Simulation summary

crystal  space group  system  theory  remark  result  experiment
tetragonal HfTaTi₂N₄  I4/mmm  -  HSE06  doubtful: it includes the strain energy of another functional's geometry  formation energy per atom -1.58 eV per atom  -
HgGaAlS3Se  P1  -3% biaxial strain in the (010) plane, other dimensions held  r2SCAN  without LO-TO splitting  ω_max(Γ) 462 cm-1  -
chalcopyrite magnesium silicon arsenide  I4̄2d  ε_biax = -1.5% in the (001) plane  HSE06  -  cell length a 5.831 angstrom; unit-cell parameter c 10.91 angstrom; volumetric mass density 3.621 g/cc; mean nearest-neighbour distance 2.416 angstrom; minimum first-shell distance around Mg 2.601 angstrom; maximum first-shell bond length around magnesium 2.601 angstrom  unstrained MgSiAs2 (I-42d): a = 5.908, c = 10.6 Å
monoclinic Sr₄SnPbO₈  C2/m  -  HSE06  doubtful  reciprocal of the direction-averaged inverse hole effective mass 2.071 mₑ  -
monoclinic K₂LaYO₄  P2/m  -  r2SCAN  -  min. optical phonon freq. at Γ (imag. as negative) 86.83 cm-1; mean electronic dielectric constant ε∞ 3.414; long-wavelength index of refraction (isotropic average) 1.848  -
chalcopyrite-type ZGP  -  -  HSE06  -  theoretical band gap 1.94 eV  band gap 2.2 eV
SiGe  Fmmm  at 3 GPa  LDA  without LO-TO splitting  ω_max(Γ) 514 cm-1  Si0.5Ge0.5 (diamond-type random alloy, Fd-3m): highest zone-centre phonon 490 cm⁻¹ (film, 300 K, Raman scattering)
cubic Zr₂RhZn  Fm3̄m  -  PBEsol  -  average DOS within approximately ±0.2 eV of the Fermi level 0.947 states/eV per atom; avg. Fermi velocity vF 3.429 10⁵ m/s  -
orthorhombic Al₄PAsSb₂  Amm2  lattice fixed to that of Ga₄PAsSb₂  mBJ  -  theoretical minimum vertical band gap 1.331 eV  -
BeZn4S5  I-4m2  -  r2SCAN  -  formation energy per atom -1.02 eV per atom  -
tetragonal SrRh₂Ge₂  I4/mmm  -  PBEsol+SOC  -  average DOS within approximately ±0.2 eV of the Fermi level 0.312 states/eV per atom  -
KLi2F3  Immm  +0.8% biaxial strain in the (010) plane  HSE06  -  min. optical phonon freq. at Γ (imag. as negative) 123.8 cm-1  -
Cu3Au-type MnNi₃  -  -  r2SCAN  without LO-TO splitting  ω_max(Γ) 299 cm-1  -
T′-phase lanthanum cuprate  -  -  MS1  -  average DOS within approximately ±0.2 eV of the Fermi level 0.104 states/eV per atom  -
Zn2SSe  I-42d  +1% biaxial strain in the (110) plane  HSE06  -  theoretical band gap 2.67 eV  -
GeO2  P-3m1  -  HSE06+D3(BJ)  -  theoretical band gap 5.36 eV  GeO2 (rutile, P42/mnm): band gap 4.68 eV
cubic Li₆AsO₅I  F4̄3m  -  r2SCAN  -  min. optical phonon freq. at Γ (imag. as negative) 109.3 cm-1; mean electronic dielectric constant ε∞ 3.086; long-wavelength index of refraction (isotropic average) 1.757; linear birefringence (e-ray index minus o-ray index) 0.000  -
rhombohedral CdAlSbTe  R3m  -  PBEsol  -  isotropic shear modulus μ (Hill approximation) 20.84 GPa; E_Hill 54.49 GPa; elastic stiffness c11 77.74 GPa; elastic stiffness c12 32.17 GPa; elastic stiffness c13 29.14 GPa  -
LuScS2O6ClF  Pm  -  HSE06  doubtful: it includes the strain energy of another functional's geometry  formation energy referenced to the Pm phases of Sc₂S₂O₆ClF and Lu₂S₂O₆ClF 1.583 meV/atom  -
trigonal TaHfS₃Se  P3m1  lattice fixed to that of VHfS₃Se  MGGAC  -  theoretical band gap 0.00 eV  -
tetragonal SrLi  P4/mmm  -  WC  -  average DOS within approximately ±0.4 eV of the Fermi level 0.950 states/eV per atom  -
tetragonal Sr₂ScTaO₆  P4/mmm  -  LAK  -  conduction-band effective mass 0.65 mₑ  -
LiCuHfBr6  R3  +2.25% shear strain between [1-100] and [0001]  rVV10  -  min. optical phonon freq. at Γ (imag. as negative) 47.69 cm-1  -
triclinic MgSc₂SeSTe₂  P1  -  r2SCAN  -  theoretical band gap 1.70 eV  -
cubic HfTaAl₄  F4̄3m  -  SCAN  -  formation energy per atom -0.33 eV per atom  -
tetragonal In₃Al₂As₅  I4̄m2  -  PBEsol  -  formation energy per atom -0.28 eV per atom  -
trigonal LaAlWO₆  P312  -  mBEEF  -  atomic volume 12.8 Å³ per atom  -
monoclinic Sr₂Mg₂Au₂Si₃Ge  C2  -  rev-vdW-DF2  -  average DOS within approximately ±0.2 eV of the Fermi level 0.258 states/eV per atom  -
orthorhombic V₅Cu  Cmmm  -  PET-MAD-S 1.6 (machine-learned potential)  -  atomic volume 12.9 Å³ per atom  -
rhombohedral BaPt₂Cd  R3̄m  -  HSE06  -  elastic stiffness c13 15.57 GPa; elastic stiffness c33 89.53 GPa; elastic stiffness c44 10.68 GPa; Poisson's ratio (Hill) 0.310; longitudinal sound speed in the polycrystalline material 3.003 km/s; speed of sound (shear waves, polycrystal) 1.576 km/s  -
eta-Ti3N2  R-3m  -  HISS  -  atomic volume 10.8 Å³ per atom  -
wolframite-type NiMoO4  P2/c  -  MACE-MPA-0 (machine-learned potential)  not the ground state; without LO-TO splitting  ω_max(Γ) 799 cm-1  highest zone-centre phonon 852 cm⁻¹ (polycrystal, 295 K, Raman spectroscopy)